Calculations on molybdic oxide (MoO₃) [No. 197] with SCAN yield a theoretical band gap of 1.88 eV. In the lab, MoO3 (orthorhombic alpha-MoO3, Pnma) shows a band gap of 3.2 eV.

Calculations on CaLaYO₄ [No. 62] with HSE06 yield a theoretical band gap of 4.59 eV.

With r²SCAN+rVV10, we obtain for a (110) slab of HgCd₂Se₂S [No. 36] a semilocal electron affinity of 5.16 eV and a semilocal ionisation energy of 5.82 eV.

Calculations on SrCuZnGaSe₂S₂ [No. 144] with HSE06 yield a theoretical least direct gap of 2.50 eV.

Calculations on the (001) surface of HfSb2O5 [Pbcn] with r2SCAN yield a surface energy of 0.41 J/m².

With PBEsol, we obtain for Sr₇Sn₁₀As₁₂ [No. 10] a bulk modulus of 46 GPa.

Calculations on Hg₃CdS₄ [No. 121] with r²SCANh yield a magnetic moment of 0.00 μB per atom.

With HSE06, we obtain for Hf₃Ti₁₂WO₃₂ [No. 1] a largest atomic moment of 0.62 μB and a magnetisation of 0.00 T.

With r2SCAN, we obtain for YScMg₁₄ [No. 216] a formation energy of 0.00 eV per atom.

Calculations on CsSc₁₁Te₈Se₈ [No. 166] with r²SCAN+rVV10 yield a shear modulus of 15 GPa and a Young's modulus of 37 GPa.

Calculations on Mn₅Ge₄O₁₈ [No. 12] with HSE06 yield a theoretical band gap of 3.51 eV.

Calculations on the (210) surface of Pd4S [P-421c] with r2SCAN yield a surface energy of 1.23 J/m².

Calculations on GaAlS₃ [No. 160] with r²SCAN+rVV10 yield a shear modulus of 29 GPa and a Young's modulus of 73 GPa.

With the study of doping limits (r²SCAN, against HSE06's band edges), we obtain for SrBi₂O₆ [No. 162] a p-type doping limit above the valence-band top of 1.95 eV and a n-type doping limit below the conduction-band bottom of -1.12 eV.

Calculations on Sr2Nb4O7 [I4/mmm] with r2SCAN yield a magnetic moment of 0.00 μB per atom.

Calculations on ThNi3 [Cmcm] with RPA on RPBE's orbitals, for r²SCAN+rVV10's lowest face yield a surface energy by the RPA of 1.12 J/m².

Calculations on SrSnS₂ [No. 11] with HSE06+D3 yield a formation energy of -1.45 eV per atom.

With r²SCAN+rVV10, we obtain for the (230) surface of Ag2HgSnS4 [Pmn21] a surface energy of 0.39 J/m².

With PBEsol, at the ground state's structure, we obtain for SrCa₂AlO₄F [No. 140] an estimated depth of Ce³⁺'s 5d level below the conduction band of 1.18 eV.

Calculations on Li₃Ga₄Se₈ [No. 81] with r²SCAN+rVV10 yield a formation energy of -0.88 eV per atom.

Calculations on a (010) slab of Fe₂Cr₃O₁₂ [No. 60] with r²SCAN+U+rVV10 (remark: perhaps lowered by a distortion) yield a surface energy of 0.60 J/m².

With r²SCAN+rVV10 (on a learned potential's structures, which DFT didn't relax again where its forces were small, with any size correction from that potential's own relaxations), we obtain for VSb₂I₂ [No. 166] a migration barrier for I by vacancies along the easiest path of 1.22 eV.

Calculations on RhPtP₄ [No. 14] with r2SCAN yield a density of 7.56 g/cm³, an energy above competing phases of 79 meV/atom, a cohesive energy of 4.80 eV/atom and a states at Fermi level of 0.39 per eV per atom.

Calculations on RhPdBi6 [Pmmn] with r2SCAN yield a magnetic moment of 0.00 μB per atom.